{"compound": "wurtzite ZnO", "system": "+1% biaxial strain in the (0001) plane", "expt.": "unstrained ZnO (P63mc): volume = 11.80 Å³/atom (diffraction)", "method": "DFT (PBEsol)", "atomic volume [Å3/atom]": 11.9}
{"compound": "zincblende BAs", "system": "-1.5% uniaxial strain along [110]", "expt.": "unstrained BAs (F-43m): volume = 13.63 Å³/atom (diffraction)", "method": "DFT (PBEsol)", "atomic volume [Å3/atom]": 13.5}
{"compound": "tr3-CaSi₂", "expt.": "CaSi2 (P-3m1): volume = 22.25 Å³/atom (diffraction)", "method": "DFT-LDA", "atomic volume [Å3/atom]": 21.2}
{"compound": "hexagonal diamond Si", "space_group": "P63/mmc", "system": "+0.5% uniaxial strain along [11-20]", "expt.": "unstrained Si (Fd-3m): volume = 20.02 Å³/atom (diffraction)", "method": "SCC-DFTB (tight binding)", "atomic volume [Å3/atom]": 20.4}
{"compound": "Ni₃Hf₂S₂", "space_group": "R3̄m", "method": "PET-OMat-S (machine-learned potential)", "atomic volume [Å3/atom]": 14.7}
{"compound": "ScCdGe", "space_group": "P6₃mc", "method": "DFT (PBEsol)", "atomic volume [Å3/atom]": 19.1}
{"compound": "Ti2CuAl", "space_group": "I4/mmm", "method": "DFT (PBEsol)", "atomic volume [Å3/atom]": 14.7}
{"compound": "ZrPtGe", "space_group": "F4̄3m", "system": "+1% biaxial strain in the (111) plane", "expt.": "unstrained ZrPtGe (Pnma): volume = 16.91 Å³/atom (295 K, diffraction)", "method": "DFT (PBE)", "atomic volume [Å3/atom]": 20.1}
{"compound": "alpha-LiAlO₂", "space_group": "R3̄m", "system": "-4.5% uniaxial strain along [0001]", "expt.": "unstrained LiAlO2 (P41212): volume = 10.43 Å³/atom (345 K, diffraction)", "method": "PET-OMat-S (machine-learned potential)", "atomic volume [Å3/atom]": 7.9}
{"compound": "YGaN2", "space_group": "P-4m2", "system": "+1.5% biaxial strain in the (110) plane", "method": "PET-MAD-S 1.6 (machine-learned potential)", "atomic volume [Å3/atom]": 14.7}
{"compound": "β-Sn", "system": "+2.4% biaxial strain in the (001) plane", "expt.": "unstrained Sn (I41/amd): volume = 27.06 Å³/atom (298 K, diffraction)", "method": "WC", "atomic volume [Å3/atom]": 28.3}
{"compound": "FeB-type TiSi", "space_group": "Pnma", "method": "DFT (PBEsol)", "atomic volume [Å3/atom]": 14.5}